Calculated properties

thorium nitride chloride (ThNCl) in P4/nmm, No. 129 by HSE06 => computed band gap 3.70 eV; vs expt.: band gap 3.79 eV (UV-vis diffuse reflectance)